Q: What does PBEsol give for D022 NbAl₃?
A: The elastic stiffness c13 is 50.39 GPa, the elastic stiffness c33 is 284.8 GPa, the elastic stiffness c44 is 110.2 GPa, the Voigt-Reuss-Hill Poisson ratio ν_VRH is 0.176, the longitudinal acoustic velocity (polycrystalline average) is 7.810 km/s and the S-wave velocity of the polycrystalline material is 4.897 km/s.

Task: estimate the PBEsol result for HfTiN₂ (R3m).
Answer: elastic stiffness c13 141.6 GPa, elastic stiffness c33 339.3 GPa, elastic stiffness c44 81.41 GPa, isotropically averaged Drude plasma energy 4.499 eV, free-carrier plasma energy in the ab plane 4.523 eV and ω_p ∥ c 4.452 eV

Task: estimate the PBEsol result for L10 AuCu (P4/mmm).
Answer: elastic stiffness c13 157.9 GPa, elastic stiffness c33 190.9 GPa, elastic stiffness c44 69.22 GPa, Voigt-Reuss-Hill Poisson ratio ν_VRH 0.381, longitudinal acoustic velocity (polycrystalline average) 3.930 km/s and S-wave velocity of the polycrystalline material 1.723 km/s

Q: What does PBEsol give for TaRhAl₂ (P4/mmm)?
A: The elastic stiffness c13 is 140.8 GPa, the elastic stiffness c33 is 237.6 GPa, the elastic stiffness c44 is 115.6 GPa, the isotropically averaged Drude plasma energy is 5.259 eV, the free-carrier plasma energy in the ab plane is 5.741 eV and the ω_p ∥ c is 4.130 eV.

Task: estimate the PBEsol result for InAlN₂ (R3m) ((0001) in-plane biaxial strain of -3%).
Answer: elastic stiffness c13 105.8 GPa, elastic stiffness c33 401.8 GPa, elastic stiffness c44 54.62 GPa, strain energy 25.79 meV per atom, half-trace of the in-plane stress tensor (compression negative) -11.07 GPa and Voigt-Reuss-Hill Poisson ratio ν_VRH 0.326

Task: estimate the r2SCAN result for tetragonal TaNi₃.
Answer: elastic stiffness c13 184.3 GPa, elastic stiffness c33 355.6 GPa, elastic stiffness c44 133.4 GPa, isotropically averaged Drude plasma energy 4.334 eV, free-carrier plasma energy in the ab plane 4.477 eV and ω_p ∥ c 4.033 eV

Task: estimate the PBEsol result for wurtzite MgO.
Answer: elastic stiffness c13 100.1 GPa, elastic stiffness c33 105.4 GPa, elastic stiffness c44 61.56 GPa, Voigt-Reuss-Hill Poisson ratio ν_VRH 0.339, longitudinal acoustic velocity (polycrystalline average) 7.722 km/s and S-wave velocity of the polycrystalline material 3.811 km/s
In experiments on MgO (periclase, Fm-3m), the transverse speed of sound is 6.01 km/s. In experiments on MgO (rock salt, Fm-3m), the Poisson's ratio is 0.185 (300 K, Hill average of single-crystal constants, ultrasonic pulse) and the longitudinal speed of sound is 9.696 km/s (293 K, Hill average of single-crystal constants, resonance).

Q: What does r2SCAN give for RuCuAl₂ (P4/mmm)?
A: The elastic stiffness c13 is 121.6 GPa, the elastic stiffness c33 is 263.8 GPa, the elastic stiffness c44 is 113.6 GPa, the isotropically averaged Drude plasma energy is 5.751 eV, the free-carrier plasma energy in the ab plane is 6.071 eV and the ω_p ∥ c is 5.050 eV.

Task: estimate the PBEsol result for dhcp Au.
Answer: elastic stiffness c13 142.1 GPa, elastic stiffness c33 222.8 GPa, elastic stiffness c44 19.43 GPa, isotropically averaged Drude plasma energy 8.669 eV, free-carrier plasma energy in the ab plane 8.730 eV and ω_p ∥ c 8.545 eV
Experimentally, Au (Fm-3m) has a plasma energy of 9.03 eV, a plasma energy of 8.45 eV (Drude fit to optical data) and a plasma energy of 9 eV (approximate, Drude plasma energy).

Q: What does PBEsol give for Al₂PSb (P-4m2)?
A: The elastic stiffness c13 is 50.50 GPa, the elastic stiffness c33 is 100.1 GPa, the elastic stiffness c44 is 45.11 GPa, the Voigt-Reuss-Hill Poisson ratio ν_VRH is 0.273, the hardness (Vickers, empirical estimate) is 5.434 GPa and the longitudinal acoustic velocity (polycrystalline average) is 5.734 km/s.

Q: What does PBEsol give for anti-CdCl2-type Cs₂O (at 1.5 GPa)?
A: The elastic stiffness c13 is 15.49 GPa, the elastic stiffness c33 is 25.98 GPa, the elastic stiffness c44 is 7.13 GPa, the Voigt-Reuss-Hill Poisson ratio ν_VRH is 0.332, the longitudinal acoustic velocity (polycrystalline average) is 2.437 km/s and the S-wave velocity of the polycrystalline material is 1.222 km/s.

Task: estimate the r2SCAN result for RhAgCu₂ (P4/mmm).
Answer: elastic stiffness c13 157.9 GPa, elastic stiffness c33 200.9 GPa, elastic stiffness c44 99.69 GPa, isotropically averaged Drude plasma energy 5.877 eV, free-carrier plasma energy in the ab plane 5.992 eV and ω_p ∥ c 5.642 eV

Q: What does PBEsol give for TiAgGa₂ (P-6m2)?
A: The elastic stiffness c13 is 80.96 GPa, the elastic stiffness c33 is 216.5 GPa, the elastic stiffness c44 is 64.39 GPa, the isotropically averaged Drude plasma energy is 3.923 eV, the free-carrier plasma energy in the ab plane is 4.502 eV and the ω_p ∥ c is 2.373 eV.

Q: What does PBEsol give for wurtzite AlN (P6₃mc) ((0001) in-plane biaxial strain of +4.5%)?
A: The elastic stiffness c13 is 97.98 GPa, the elastic stiffness c33 is 215.9 GPa, the elastic stiffness c44 is 125.5 GPa, the strain energy is 52.87 meV per atom, the half-trace of the in-plane stress tensor (compression negative) is 16.62 GPa and the Voigt-Reuss-Hill Poisson ratio ν_VRH is 0.215.
When unstrained AlN (P63mc) is measured, the C13 is 99 GPa and the C33 is 390 GPa. When unstrained AlN (hexagonal, P63mc) is measured, the Poisson's ratio is 0.25 (ceramic). When unstrained AlN (wurtzite, P63mc) is measured, the C44 is 120 GPa (300 K).

Task: estimate the PBE result for MgGeN₂ (R-3m).
Answer: elastic stiffness c13 50.68 GPa, elastic stiffness c33 414.5 GPa, elastic stiffness c44 122.6 GPa, Voigt-Reuss-Hill Poisson ratio ν_VRH 0.194, longitudinal acoustic velocity (polycrystalline average) 8.470 km/s and S-wave velocity of the polycrystalline material 5.217 km/s

Task: estimate the PBEsol result for ω-Zr (P6/mmm).
Answer: elastic stiffness c13 51.07 GPa, elastic stiffness c33 205.7 GPa, elastic stiffness c44 32.83 GPa, Voigt-Reuss-Hill Poisson ratio ν_VRH 0.306, longitudinal acoustic velocity (polycrystalline average) 4.883 km/s and S-wave velocity of the polycrystalline material 2.584 km/s
In the lab, it shows a Poisson's ratio of 0.311 (ultrasonic velocities), a longitudinal speed of sound of 4.996 km/s (polycrystal, ultrasonic interferometry at about 7-11 GPa) and a transverse speed of sound of 2.616 km/s (polycrystal, ultrasonic interferometry at about 7-11 GPa).

Task: estimate the PBEsol result for NiAs-type PtSb (P63/mmc).
Answer: elastic stiffness c13 103.7 GPa, elastic stiffness c33 260.6 GPa, elastic stiffness c44 29.60 GPa, isotropically averaged Drude plasma energy 6.479 eV, free-carrier plasma energy in the ab plane 6.590 eV and ω_p ∥ c 6.252 eV

Task: estimate the r2SCAN result for AlBPSb (P3m1).
Answer: elastic stiffness c13 30.69 GPa, elastic stiffness c33 233.8 GPa, elastic stiffness c44 46.86 GPa, Voigt-Reuss-Hill Poisson ratio ν_VRH 0.219, hardness (Vickers, empirical estimate) 9.679 GPa and longitudinal acoustic velocity (polycrystalline average) 6.630 km/s

Task: estimate the PBEsol result for MoP (P-6m2).
Answer: elastic stiffness c13 166.6 GPa, elastic stiffness c33 517.8 GPa, elastic stiffness c44 183.5 GPa, Voigt-Reuss-Hill Poisson ratio ν_VRH 0.246, longitudinal acoustic velocity (polycrystalline average) 7.619 km/s and S-wave velocity of the polycrystalline material 4.424 km/s

Q: What does PBEsol give for TiMoN (P3m1)?
A: The elastic stiffness c13 is 158.6 GPa, the elastic stiffness c33 is 445.3 GPa, the elastic stiffness c44 is 105.4 GPa, the isotropically averaged Drude plasma energy is 4.897 eV, the free-carrier plasma energy in the ab plane is 4.783 eV and the ω_p ∥ c is 5.119 eV.

Q: What does PBEsol give for HfZrN₂ (P-6m2)?
A: The elastic stiffness c13 is 133.6 GPa, the elastic stiffness c33 is 557.5 GPa, the elastic stiffness c44 is 127.0 GPa, the isotropically averaged Drude plasma energy is 5.019 eV, the free-carrier plasma energy in the ab plane is 3.529 eV and the ω_p ∥ c is 7.119 eV.

Q: What does PBEsol give for AlBN₂ (P3m1)?
A: The elastic stiffness c13 is 112.5 GPa, the elastic stiffness c33 is 640.2 GPa, the elastic stiffness c44 is 120.3 GPa, the Voigt-Reuss-Hill Poisson ratio ν_VRH is 0.261, the hardness (Vickers, empirical estimate) is 21.71 GPa and the longitudinal acoustic velocity (polycrystalline average) is 11.55 km/s.

Task: estimate the r2SCAN result for Mo₂CSi (P-6m2).
Answer: elastic stiffness c13 185.8 GPa, elastic stiffness c33 536.8 GPa, elastic stiffness c44 206.6 GPa, isotropically averaged Drude plasma energy 3.965 eV, free-carrier plasma energy in the ab plane 3.475 eV and ω_p ∥ c 4.798 eV

Task: estimate the PBEsol result for NiRhAl (P3m1).
Answer: elastic stiffness c13 113.7 GPa, elastic stiffness c33 414.3 GPa, elastic stiffness c44 73.11 GPa, isotropically averaged Drude plasma energy 5.307 eV, free-carrier plasma energy in the ab plane 6.003 eV and ω_p ∥ c 3.524 eV